Q: What does PBEsol give for a neutral N interstitial in Au2P3 (space group C2/m, #12) (supercell size: 30 atoms)?
A: The maximum change in position of a host atom is 0.465 angstrom.

Q: What does PBE+D3 give for an isolated sheet of Br2I2InLi (space group P2/m, #10) (1 monolayer)?
A: The valence band maximum below the vacuum level is 6.67 eV.

Q: What does PBE0@PBE give for a sheet of SnGeSe2 (space group Pmc21) (3 layers)?
A: The computed energy gap is 1.64 eV.

Task: estimate the PBE result for a neutral missing Ge atom (site 6 of 6) in Ge6PbSi4Sn (space group Pm, #6) (supercell size: 24 atoms).
Answer: density of states within about 0.4 eV of the Fermi energy 0.239 states/eV per atom

Q: What does HSE06 give for the (311) surface of diamond-cubic Ge (space group Fd-3m) (8.7 Å film, hydrogen-capped)?
A: The EA is 3.42 eV.

Task: estimate the r2SCAN result for the (001) face of body-centered cubic Sr (21.0-Å-thick slab).
Answer: work function Φ 2.55 eV
In experiments on Sr (Fm-3m), the work function is 2.59 eV (experimental value quoted from Michaelson's 1977 compilation).

Q: What does revPBE give for the (110) surface of RhNiAl2 (space group P4/mmm) (6.3 Å film) (remark: doubtful: it includes the strain energy of another functional's geometry)?
A: The surface formation energy is 1.65 J m-2.

Q: What does PBE+D3(BJ) give for a Cd-on-Al substitution (site 5 of 8) in ordered AlSe0.625S0.375 (space group P3m1, #156) (site fraction 1/24) (remark: doubtful)?
A: The net spin magnetisation per cell is 0.125 μ_B and the largest on-site spin moment is 0.011 μ_B.